DFT results

Experiment gives unstrained Au (Fm-3m) a volume of 16.88 Å³/atom (293 K, diffraction). EAM (force field) gives Au (-0.75% biaxial strain in the (001) plane) a volume of 16.9 Å³/atom.
PW91 predicts that PbZrO3 (space group P4mm) has a mean electron mass of 0.33 m_e.
MACE-MPA-0 (machine-learned potential) predicts that KYSn2O6 (space group P4/mmm) (remark: without LO-TO splitting) has a top optical phonon of 740 cm-1.
HSE06 predicts that YRbOTe (space group Pmm2) has a computed smallest direct gap of 0.909 eV.